Calculated properties

With HISS, we obtain for NaLiSc₂Te₄ [I-4] a calculated smallest direct gap of 3.258 eV. With SCAN, we obtain for rock-salt ScN [Fm-3m] (+1.5% uniaxial strain along [111]) a volume of 11 Å³/atom. Measurements on unstrained ScN (Fm-3m) find a volume of 10.94 Å³/atom (diffraction). Calculations on MoZn₃ [P4/mmm] (lattice parameters set to TaZn₃ values) with HSE06 yield a density of states within about 0.2 eV of the Fermi level of 0.514 states/eV per atom and a mean Fermi velocity of 4.502 10⁵ m/s. With r2SCAN, we obtain for Ti2BC [Amm2] (remark: doubtful: the cell and its end members may not have kept one structure) an energy of mixing from TiB and TiC in the Cmcm structure of 168.6 meV/atom.